Compound; Symmetry; Case; Functional; Remark; Result; experimental value
Bi2 Fe1 O6 Ru1; R3; -; PBE; -; ΔEf -1.06 eV atom⁻¹; -
ThCoSi3; I4mm; (100) surface, 6.2 Å film; PBEsol; -; density of electronic states g(E) within roughly 0.2 eV on either side of the Fermi level 0.590 states/eV per atom; -
N2 Ta1 Ti2 W1; P4mm; -; PBE; -; density of electronic states g(E) within roughly 0.2 eV on either side of the Fermi level 0.780 states/eV per atom; -
(112̄0)-oriented Cu1 Sc1 Te2 surface; P3m1; 6.3-Å-thick slab; PBE; -; ionization energy 4.88 eV; -
yttrium tantalate; P2₁; -; MACE-MPA-0+D3(BJ) (machine-learned potential); -; ΔEf -3.41 eV atom⁻¹; YTaO4 (M' monoclinic, P2/c): formation enthalpy -2067 kJ/mol (powder, 298 K, oxide melt solution calorimetry with literature oxide enthalpies)
(010)-oriented tantalum pentoxide surface; Cmmm; 13.1-Å-thick slab; WC; doubtful: it includes the strain energy of another functional's geometry; surface energy per unit area 0.78 J/m2; -
Mn1 P2 Se6 Sn1; -; isolated sheet; PBE; -; ionization energy 4.77 eV; -
Al2 Ni1 Pt1; Pmn2₁; -; SCAN; -; density of electronic states g(E) within roughly 0.2 eV on either side of the Fermi level 0.335 states/eV per atom; -